Computed values

Cu2 Ge1 S2 Se1 in Imm2, orthorhombic
functional: r²SCAN
softest optical mode frequency at q = 0 (negative if unstable): 68.23 cm-1

C2 V2 Zr1 in R-3m, rhombohedral
functional: SevenNet-0 (machine-learned potential)
B0: 188 GPa

Sr2SeH2 in I4/mmm
functional: r²SCAN
remark: doubtful
directionally averaged hole effective mass (harmonic mean): 0.934 m₀

Cd3Hg3Se5Te in P3m1, -0.5% biaxial strain in the (10-10) plane
functional: r²SCAN
energy relative to the unstrained structure: 0.243 meV per atom
mean in-plane stress σ∥ (positive = tensile): -0.282 GPa

Ag2 Al1 La1 Mg1 in I-4m2, tetragonal
functional: r²SCAN
B0: 68 GPa

Pt2 S3 Se1 in Pm, monoclinic
functional: r2SCAN+rVV10
softest optical mode frequency at q = 0 (negative if unstable): 107.2 cm-1

In1 Ni3 Sn2 in P6/mmm, hexagonal
functional: SG4
B0: 128 GPa

Ba1 Bi2 S5 Sr1 in Cm, monoclinic, [100], [010] shear strain component = +2.4%
functional: r²SCAN
nearest-neighbor distance averaged over all atoms: 2.814 angstrom
shortest Sr nearest-neighbour distance: 2.990 angstrom
distance from strontium to the furthest atom in its first coordination sphere: 3.314 angstrom

wurtzite aluminum phosphide, pressurized to 6 GPa
functional: r²SCAN
calculated Eg: 2.25 eV
experiment: AlP (F-43m) at ambient pressure: band gap 2.45 eV (300 K, indirect absorption edge)

Hf1 S1 Te1 in P-3m1, trigonal
functional: r2SCAN+rVV10
softest optical mode frequency at q = 0 (negative if unstable): 21.19 cm-1

LaBrClI in Pm
functional: DSH
calculated smallest direct gap: 4.767 eV

Al4 As1 Sb3 in R-3m, rhombohedral, pressurized to 4.5 GPa
functional: GGA-PBEsol
atomic volume: 20.6 A^3/atom

Au1 Br1 Cs2 I2 Rb2 in Cmmm, orthorhombic
functional: optB88-vdW
remark: doubtful: it includes the strain energy of another functional's geometry
formation energy: -1.53 eV per atom

AgCuAl2 in P63mc
functional: DFT-LDA
calculated Eg: 0.00 eV

Hg1 Pb1 S2 in P-4m2, tetragonal, pressurized to 0.5 GPa
functional: PBE0+SOC
calculated Eg: 1.78 eV

La2PtGa in P4/mmm
functional: GGA-PBEsol
basal-plane resistivity scaling figure of merit (ρ0λ): 16.08 10⁻¹⁶ Ω m²
bulk resistivity × MFP, c direction: 15.16 10⁻¹⁶ Ω m²
polycrystalline Poisson's ratio ν (Hill average): 0.369
longitudinal wave velocity of the polycrystalline aggregate: 3.317 km s⁻¹
polycrystalline transverse sound velocity: 1.510 km s⁻¹
Debye temperature from elastic constants: 174.2 K